Formula; Symmetry; System; Method; Remark; Result; experiment
cubic MnCoAlSi; F-43m; +1.5% uniaxial strain parallel to [111]; optB88-vdW; -; "average band velocity magnitude at E_F 3.250 10⁵ m/s; strain energy 2.046 meV per atom; longitudinal stress in uniaxial tension (+) or compression (−) 3.848 GPa"; -
14H-SiC; P3m1; +0.75% biaxial strain in the (10-10) plane; DFT (PBE); -; average volume per atom 10.6 A^3/atom; unstrained SiC (P3m1): volume = 10.35 Å³/atom (diffraction)
trigonal ordered PbGe0.5Sn0.5; P3m1; -; DFT (PBEsol); -; "DOS near E_F (about ±0.2 eV) 0.603 states/eV per atom; average band velocity magnitude at E_F 5.914 10⁵ m/s"; -
rhombohedral InGa6Sb7; R3m; +2% uniaxial strain parallel to [11-20]; r2SCAN meta-GGA; -; average volume per atom 30.1 A^3/atom; -
monoclinic ordered Al0.6In0.4As0.6Sb0.4; Cm; -; PET-OMAD-S (machine-learned potential); -; average volume per atom 27.4 A^3/atom; -
Ag2CuSn; Pmn21; -; PBE+D3; -; DOS near E_F (about ±0.2 eV) 0.274 states/eV per atom; -
tetragonal Mn2AsCl; P4mm; -; MS2; -; maximum local spin moment 3.732 μB; -
trigonal CoZn5O6; P3m1; biaxially strained by +1% in the (0001) plane; DFT (PBE); -; net spin moment 0.25 μB per atom; -
tetragonal ordered Sn0.0625Ge0.0625Si0.875; P-42m; -; DFT (PBEsol); -; enthalpy of formation 0.04 eV/atom; -
rhombohedral LuSc3O6; R3; -; revPBE; doubtful; hole eff. mass (directional harmonic avg.) 2.232 m0; -
cubic Ag2PdAl; F-43m; -; PET-MAD-S 1.6 (machine-learned potential); -; enthalpy of formation -0.25 eV/atom; -
tetragonal TiSnSe4; I-4m2; -; GW (G0W0@PBE); doubtful: the step to a band edge, which was taken from another method's bands, may not hold here; calculated lowest direct band-gap energy E_dir 0.659 eV; -
tetragonal LuCuSSe; I4_1md; -; PET-MAD-S 1.6 (machine-learned potential); -; enthalpy of formation -1.34 eV/atom; -
trigonal ordered Hg0.5Zn0.5Se0.25S0.25Te0.5; P3m1; -; DFT (PBEsol); -; "unit cell dimension a 4.264 Å; unit cell dimension c 13.95 Å; calculated density 6.792 g cm⁻³; average nearest-neighbor distance 2.499 Å"; -
rhombohedral ordered Hf0.2Zr0.4Ti0.4N; R-3m; -; DFT-LDA; -; DOS near E_F (about ±0.2 eV) 0.373 states/eV per atom; -
orthorhombic TaCuIrCo; Pmmm; -; vdW-DF; doubtful: it includes the strain energy of another functional's geometry; enthalpy of formation -0.26 eV/atom; -
alpha-cristobalite GeO2; -; biaxially strained by -2.4% in the (001) plane; DFT (PBE); -; "strain energy 2.904 meV per atom; ⟨σ_∥⟩ (tension positive) -1.053 GPa"; -
ordered InSe0.75S0.25; -; isolated sheet, both in-plane lattice constants changed by +2.4%; SCAN; -; electron band mass 0.20 m0; -
trigonal YAlB2N4; P3m1; -; DFT (PBEsol); -; calculated lowest direct band-gap energy E_dir 1.377 eV; -
monoclinic YInN2; C2/m; C2/m ordered phase; r2SCAN meta-GGA; doubtful: it includes the strain energy of another functional's geometry; total-energy difference E − E(ordered Cm) 16.50 meV per atom; -
tetragonal NiAuMg2; P4/mmm; biaxially strained by +1% in the (110) plane; revPBE; -; "DOS near E_F (about ±0.2 eV) 0.465 states/eV per atom; average band velocity magnitude at E_F 6.605 10⁵ m/s"; -
monoclinic TlVOF3; P2_1; -; r2SCAN meta-GGA; -; net spin moment 0.17 μB per atom; -
cubic Cu3In; Pm-3m; -; PET-MAD-S 1.6 (machine-learned potential); -; "arithmetic mean of the Voigt and Reuss shear moduli 45.76 GPa; polycrystalline Young's modulus (Hill) 121.1 GPa; C11 147.7 GPa; C12 96.93 GPa; C44 67.89 GPa; Poisson's ratio from the Hill-averaged bulk and shear moduli 0.323"; -
rhombohedral KNbSe3; R3m; -; MACE-MPA-0 (machine-learned potential); without LO-TO splitting; maximum zone-center phonon frequency (no LO-TO splitting) 217 cm-1; -